DFT results

Calculations on NiCo₂Nb (R3̄m, No. 166) with r2SCAN yield a crystal density of 9.41 g/cc, an E_hull (compound itself excluded from the hull) of 14 meV per atom, an energy of cohesion of 5.26 eV per atom and a density of states at the Fermi energy of 0.48 per eV per atom.

With r2SCAN, we obtain for a (101)-oriented CuGe₂P₃ surface (Cc, No. 9) a surface energy of 0.89 J m⁻².

With r2SCAN, we obtain for ZrLiAs (P4/nmm, No. 129) a magnetic moment per atom of 0.00 μB/atom.

Calculations on Be₂MgSe₃ (Cc, No. 9) with HSE06 yield a calculated bandgap of 3.53 eV.

With r2SCAN, we obtain for a (100)-oriented Ga₄Mn surface (Pnnm, No. 58) a surface energy of 0.73 J m⁻².

With r2SCAN, we obtain for Co₆HfLaB₄ (Pmmm, No. 47) a largest site-resolved magnetic moment of 0.66 μB, a magnetization of 0.00 T and an absolute spin polarisation at the Fermi level of 0.00 %.

Calculations on a (110)-oriented SnIn₂MgN₄ surface (I4̄2m, No. 121) with r2SCAN yield a surface energy of 1.67 J m⁻².

With r2SCAN, we obtain for Sc₂MnSe₂S₂ (Cm, No. 8) a crystal density of 4.03 g/cc, an E_hull (compound itself excluded from the hull) of 32 meV per atom and an energy of cohesion of 4.94 eV per atom.

With r²SCAN+rVV10, we obtain for CuC6H10O4N2·2H2O (P21) a largest site-resolved magnetic moment of 0.65 μB, a magnetization of 0.00 T and an energy of the lowest non-ferromagnetic order relative to the ferromagnetic state of -1 meV per magnetic atom.

With r2SCAN, we obtain for MnBa₂S₃ (Pnma, No. 62) a largest site-resolved magnetic moment of 4.11 μB, a magnetization of 0.00 T and an energy of the lowest non-ferromagnetic order relative to the ferromagnetic state of -47 meV per magnetic atom. Experiment gives MnBa2S3 (Pnma) an ordered moment of 3.38 μB (orthorhombic Pnma, single crystal, for Mn, 4 K, single-crystal neutron diffraction).

With r2SCAN, we obtain for La2SiO2 (I4/mmm) (no spin) a bulk modulus K of 59 GPa.

Calculations on ZnAl2GeN4 (Pmn21) with a fit to the RPA's screening (on r²SCAN's bands) yield a screening parameter of 1.40 Å⁻¹.